First-principles data

We ran a learned potential, harmonic, on a structure that the potential relaxed and DFT didn't on monoclinic Na₃LiBe₂F₈ [C2/m, #12] (element: Li) and found that its lowest zone-center optical phonon frequency (MLIP, imaginary shown as negative) is -37 cm^-1, its ω_max(Γ) (MLIP, no LO-TO splitting) is 935 cm^-1, its phonon ω_min over cell-doubling q (ML potential, < 0 if imaginary) is -48 cm^-1, its imaginary soft-mode frequency from an ML potential (most negative value, 0 if none) is -48 cm^-1 and its highest phonon frequency from a machine-learned interatomic potential is 976 cm^-1.
Experiment gives W0.5Mo0.5S2 (alloy, P63/mmc) a smallest direct gap of 1.92 eV (80 K, reflectance). We ran DFT-HSE06 on hexagonal ordered W₀.₅Mo₀.₅S₂ [P-6m2, #187] and found that its computed smallest direct gap is 1.90 eV.
When cubic Rb₄Sr₂₈Sn₁₁Bi₂₈ [P23, #195] is calculated with r2SCAN+rVV10, the net spin moment is 0.0 μB/atom.
When orthorhombic PdTe₄ [Pmna, #53] is calculated with r2SCAN+rVV10, from the Fermi surface, the directionally averaged Drude plasma energy is 3.00 eV.
We ran DFT-r2SCAN on the (103) surface of TlCu2Se2 [I4/mmm] and found that its work function φ is 4.9 eV.
We ran DFT-HSE06 on CuAl2AsSe2 [I-4m2] and found that its formation energy is -0.7 eV/atom.
When triclinic Pb₅Bi₄SnGeTe₁₃ [P1, #1] is calculated with DFT-r2SCAN, the computed energy gap is 0.6 eV.
We ran DFT-r2SCAN on orthorhombic SrCo₂Al₉ [Cmc2₁, #36] and found that its minimum over directions of the r2SCAN phonon-limited resistivity ρ at 300 K is 91.99 uOhm cm.
When a (31-2)-oriented surface of monoclinic Ca₄NiO₅ [C2/m, #12] is calculated with DFT-r2SCAN, the surface energy γ is 0.8 J m⁻².
We ran DFT-r2SCAN on GaAlO3 [Pna21] and found that its κ_lat along the a axis at 300 K from the phonon Boltzmann equation in r2SCAN is 4.85 W/mK, its lattice thermal conductivity along the b axis at 300 K (BTE, r2SCAN) is 3.95 W/mK, its c-axis lattice thermal conductivity at 300 K from the Boltzmann transport equation with r2SCAN is 4.08 W/mK, its MFP below which phonons contribute 50% of κ_lat at 300 K (r²SCAN, BTE) is 29.6 nm, its isotopically pure average lattice thermal conductivity at 300 K (r2SCAN, BTE) is 4.34 W/mK and its relative weight of four-phonon processes in the scattering of heat-conducting phonons at 300 K (r2SCAN Boltzmann transport) is 10.7 %.
We ran r2SCAN+rVV10 on a (101)-oriented surface of chalcopyrite In₀.₅Ga₀.₅P [I-42d, #122] and found that its surface energy γ is 1.2 J m⁻².
When a (0001)-oriented surface of hexagonal Rh₃InBi₂ [P6/mmm, #191] is calculated with r2SCAN+rVV10, the surface energy γ is 0.9 J m⁻².